Computed values

[r²SCAN+rVV10] ordered GeTe₀.₂₅Se₀.₇₅ [R3m]: volume = 24.5 Å³ per atom
[HSE06 hybrid DFT] As2 In1 O6 [P2₁/c]: volume = 14.8 Å³ per atom
[r2SCAN meta-GGA] As1 Ge1 Mo3 Tc1 W24 [P4mm]: volume = 15.8 Å³ per atom
[r2SCAN meta-GGA] tricobalt tetrasulfide [Fd3̄m]: volume = 15.1 Å³ per atom [experimental value: volume = 14.91 Å³/atom (diffraction)]
[r²SCAN+rVV10] Bi11 Gd1 Ge12 Te36 [C2]: volume = 34.1 Å³ per atom
[r2SCAN meta-GGA] ordered TiTa₀.₅Nb₀.₅C₂ [I4̄m2]: volume = 10.7 Å³ per atom
[r²SCAN+rVV10] As1 I1 Zn2 [I4̄2d]: volume = 26.8 Å³ per atom
[r²SCAN+rVV10] Cs2La2S3 [R-3m]: volume = 36.7 Å³ per atom
[r2SCAN meta-GGA] MnScTiO4 [Imma]: volume = 11.8 Å³ per atom
[r2SCAN meta-GGA] Ni1 Rb2 Se2 [Immm]: volume = 28.1 Å³ per atom
[r2SCAN meta-GGA] Co24 Cs1 Ge26 [P6̄2m]: volume = 14.9 Å³ per atom
[r2SCAN meta-GGA] Ta2FeNiGe2 [I-42d]: volume = 15.3 Å³ per atom
[r2SCAN meta-GGA] NaSbTe₃O₁₂·H₂O [P1]: volume = 12.9 Å³ per atom
[r2SCAN meta-GGA] Ba24 La1 O25 [I4/m]: volume = 21.1 Å³ per atom
[r2SCAN meta-GGA] Hf2 In2 N1 [P3̄m1]: volume = 18.2 Å³ per atom
[r²SCAN+rVV10] Ba1 Lu2 Se1 Sn2 [Pmmn]: volume = 28.5 Å³ per atom